C6H8ClNO (P21/c): theory against experiment

Volume. Calculations give 9.49 Å³/atom with r2SCAN+rVV10. In the lab it is 9.97 Å³/atom (173 K, diffraction) and 9.85 Å³/atom (173 K, diffraction).